KIn6As5Te2 (P-4m2, No. 115); DFT (r2SCAN); cell volume per atom 31 Å³/atom
ScCu24Al7 (Fm-3m); DFT (r2SCAN); cell volume per atom 12 Å³/atom
La2CeNiO6 (P4/mmm, No. 123); r2SCAN+U; cell volume per atom 14 Å³/atom
GaSn2Bi (I-42d); r2SCAN+rVV10; cell volume per atom 33 Å³/atom
RbRh2Sb2 (I4/mmm, No. 139); r2SCAN+rVV10; cell volume per atom 26 Å³/atom
SnSe2 (Pca21, No. 29); r2SCAN+rVV10; cell volume per atom 30 Å³/atom [experimental value: SnSe2 (P-3m1): volume = 25.73 Å³/atom (diffraction)]
TaS2 (P-62c); r2SCAN+rVV10; cell volume per atom 20 Å³/atom [experimental value: TaS2 (Fmm2): volume = 35.06 Å³/atom (diffraction)]
ordered Hf0.25Ti0.75Sn2O4 (C222, No. 21); DFT (r2SCAN); cell volume per atom 16 Å³/atom
Na3AuO2 (Ibam, No. 72); DFT (r2SCAN); cell volume per atom 14 Å³/atom [experimental value: Na3AuO2 (P42/mnm): volume = 17.97 Å³/atom (diffraction)]
Pd2Hg5 (Ibam); DFT (r2SCAN); cell volume per atom 20 Å³/atom [experimental value: Pd2Hg5 (P4/mbm): volume = 19.39 Å³/atom (diffraction)]
Ga2Cr5S8 (C2/m, No. 12); DFT (r2SCAN); cell volume per atom 19 Å³/atom
AgNi2O4 (P2/m, No. 10); DFT (r2SCAN); cell volume per atom 12 Å³/atom
Tm15Co20Ni13 (F-43m); DFT (r2SCAN); cell volume per atom 15 Å³/atom
Hf4Zr2TiN8 (I4/mmm, No. 139); DFT (r2SCAN); cell volume per atom 12 Å³/atom
Mg2BN2Cl (P-6m2, No. 187); r2SCAN+rVV10; cell volume per atom 15 Å³/atom [experimental value: Mg2BN2Cl (Pbca): volume = 14.26 Å³/atom (diffraction)]
K2CuSbSe4 (I-4); hybrid DFT (HSE06); cell volume per atom 31 Å³/atom
ordered MgHf0.25Ti0.75N2 (P2/m, No. 10); r2SCAN+rVV10; cell volume per atom 10 Å³/atom
GaAlO3 (C2/c, No. 15); hybrid DFT (HSE06); cell volume per atom 10 Å³/atom
TlCaPb2SnV3O12 (P-1, No. 2); hybrid DFT (HSE06); cell volume per atom 17 Å³/atom
Zr2InCBi (R3m); DFT (r2SCAN); cell volume per atom 21 Å³/atom
PdSi9 (P-3m1, No. 164); DFT (r2SCAN); cell volume per atom 20 Å³/atom
Mg2ThO4 (P4/nmm, No. 129); r2SCAN+U; cell volume per atom 12 Å³/atom
Cs2C14Te3 (P1, No. 1); r2SCAN+rVV10; cell volume per atom 21 Å³/atom
NbRuSi2 (Pnma, No. 62); DFT-LDA; cell volume per atom 14 Å³/atom
Na2V(PO4)2 (P-3); r2SCAN+U; cell volume per atom 13 Å³/atom [experimental value: Na2V(PO4)2 (P21/c): volume = 12.26 Å³/atom (diffraction)]
V10Re3Fe3Sb2 (Pmm2, No. 25); DFT (r2SCAN); cell volume per atom 15 Å³/atom
CoCuZnGa (F-43m, No. 216), spin polarization neglected; DFT (r2SCAN); cell volume per atom 12 Å³/atom
Sr7Mg5Si8O28 (Cm, No. 8); MS2; cell volume per atom 14 Å³/atom
chalcopyrite CdSiAs2 (I-42d); DFT (r2SCAN); cell volume per atom 24 Å³/atom
Nb4Se9I4 (P4/nmm, No. 129); r2SCAN+rVV10; cell volume per atom 31 Å³/atom
Bi8As8O23 (P1, No. 1); r2SCAN+rVV10; cell volume per atom 15 Å³/atom
KCoGa2 (Cmme, No. 67); DFT (r2SCAN); cell volume per atom 26 Å³/atom